Computed values

Q: What does PBE+U give for orthorhombic CsBiV2O7 in Pmc21?
A: The V/N is 14 Å^3/atom.

Q: What does PET-OMat-S (machine-learned potential) give for rhombohedral Nb4TiCN4 in R3m (remark: without LO-TO splitting)?
A: The highest Γ-point phonon frequency is 653 cm-1.

Q: What does DFT-r2SCAN give for cubic perovskite AgTaO3?
A: The calculated VBM–CBM gap is 2.3 eV.

Task: estimate the DFT-r2SCAN result for ZrTiO4 in I-4m2 (-1% biaxial strain in the (001) plane).
Answer: calculated Eg^dir 2.961 eV
In experiments on unstrained ZrTiO4 (alloy, Pbcn), the band gap is 3.65 eV (diffuse reflectance at room temperature).

Task: estimate the PET-OMat-S (machine-learned potential) result for monoclinic MnFe3 in C2/m (+2% (001) biaxial strain).
Answer: ΔE vs. the undeformed cell 3.978 meV atom⁻¹ and avg. in-plane stress (+ = tension) 2.778 GPa

Task: estimate the DFT-PBE result for cubic Ge5C3 in P-43m.
Answer: V/N 15 Å^3/atom

Q: What does DFT-PBEsol give for rhombohedral MgHgS2 in R3m (-3.6% (0001) biaxial strain)?
A: The out-of-plane strain normal to (0001) is 3.513 %.

Task: estimate the Tersoff (force field) result for GeSi2 in C2/m.
Answer: V/N 21 Å^3/atom

Q: What does GW (G₀W₀@PBE) give for trigonal TiSiC2 in P3m1?
A: The calculated Eg^dir is 1.690 eV.

Task: estimate the PET-OMAD-S (machine-learned potential) result for TaNbC2 in P-6m2 (remark: without LO-TO splitting).
Answer: highest Γ-point phonon frequency 737 cm-1

Q: What does PBE+D3(BJ)-ATM give for Cu6Ir3Pt in P-6m2 (at 6 GPa)?
A: The average DOS within approximately ±0.2 eV of the Fermi level is 0.928 states/eV per atom.

Q: What does DFT-PBEsol give for orthorhombic CoAg3 in Pmm2 (ε = +3% along [100], all other strain components zero)?
A: The average DOS within approximately ±0.2 eV of the Fermi level is 1.050 states/eV per atom, the spin polarization ratio near the Fermi energy is -74.99 %, the largest local spin magnetic moment μ_spin is 1.753 Bohr magnetons, the ΔE vs. the undeformed cell is 8.741 meV atom⁻¹ and the longitudinal stress in uniaxial tension (+) or compression (−) is 5.753 GPa.

Task: estimate the revTPSS result for monoclinic Ag4PdNiSn2 in Pm (+1% (001) biaxial strain).
Answer: average DOS within approximately ±0.2 eV of the Fermi level 0.400 states/eV per atom

Q: What does rev-vdW-DF2 give for Ti4SSeTe6 in Pm?
A: The average DOS within approximately ±0.4 eV of the Fermi level is 0.642 states/eV per atom.

Q: What does PET-OMAD-S+D3(BJ) (machine-learned potential) give for rhombohedral TlGaSeTe in R3m?
A: The lowest zone-centre optic mode frequency (negative when imaginary) is 35.90 cm-1.

Task: estimate the DFT-PBEsol result for monoclinic In2Ga2AlAs5 in C2.
Answer: V/N 25 Å^3/atom